Within DFT-r2SCAN, Sc2ZrP2H2 (R-3m, #166) is found to have a density of 3.97 g/cm³, an energy above competing phases of 21 meV/atom, a cohesive energy of 4.84 eV/atom and a states at Fermi level of 0.21 per eV per atom.

Within r2SCAN+rVV10, harmonic, NbSCl (Pmmn) is found to have a lowest optical phonon at Γ (negative if imaginary) by r2SCAN of -88 cm⁻¹, a highest phonon at Γ without the LO shift by r2SCAN of 404 cm⁻¹, a lowest phonon among the waves that double the cell (negative if imaginary) by r2SCAN of -115 cm⁻¹, a frequency of the most imaginary phonon by r2SCAN with dispersion forces (negative, or 0 if there is none) of -115 cm⁻¹ and a top of the phonon spectrum by r2SCAN of 405 cm⁻¹.

Within DFT-r2SCAN, Li6CaBr8 (Fm-3m, #225) is found to have an electronic permittivity of 3.17, a lowest optical vibration at Γ of 55 cm⁻¹ and a highest vibration at Γ, with the longitudinal shift of 341 cm⁻¹.

Within DFT-r2SCAN, ThPaPt2 (P21/c) is found to have a formation energy of -1.10 eV/atom.

C14 Laves phase ZrTc2 was studied in DFT-r2SCAN, where its magnetic moment equals 0.00 μB/atom.

LuNiSi (Pnma) was studied in DFT-r2SCAN, where its formation energy equals -0.87 eV/atom.

CuMg3O4 (Cmmm, #65) was studied in DFT-r2SCAN, where its density equals 4.41 g/cm³, its energy above competing phases equals 52 meV/atom and its cohesive energy equals 4.92 eV/atom.

CeB2C (R-3m, #166) was studied in DFT-r2SCAN, where its magnetic moment equals 0.00 μB/atom.

Within r2SCAN, of the electrons alone, at long wavelengths, Li2ZrF6 (C2/c, #15) is found to have a refractive index of 1.554 and a birefringence of 0.049.

Within r2SCAN+rVV10, TlAgSe (Cmce, #64) is found to have a volume of 25.0 Å³/atom. When TlAgSe (Pnma) is measured, the volume is 25.11 Å³/atom (diffraction).

Within DFT-r2SCAN, Ag2PbBr4 (P4/mmm) is found to have a density of 5.94 g/cm³ and an energy above competing phases of 84 meV/atom.

SrUO4 (R-3m, #166) (temperature: 600) was studied in DFT-PBEsol, where its lattice thermal conductivity in its best direction at 600 K by the Boltzmann equation in PBEsol equals 4.37 W/(m K), its lattice thermal conductivity in its worst direction at 600 K by the Boltzmann equation in PBEsol equals 4.07 W/(m K), its ratio of the best direction's lattice thermal conductivity to the worst's at 600 K by the Boltzmann equation in PBEsol equals 1.07, its mean lattice thermal conductivity with one isotope of each element at 600 K by the Boltzmann equation in PBEsol equals 4.27 W/(m K), its mean width of the phonons, as a share of their frequency, at 600 K by the Boltzmann equation in PBEsol equals 4.2 % and its free path beyond which half of the heat is carried at 600 K by the Boltzmann equation in PBEsol equals 9.2 nm.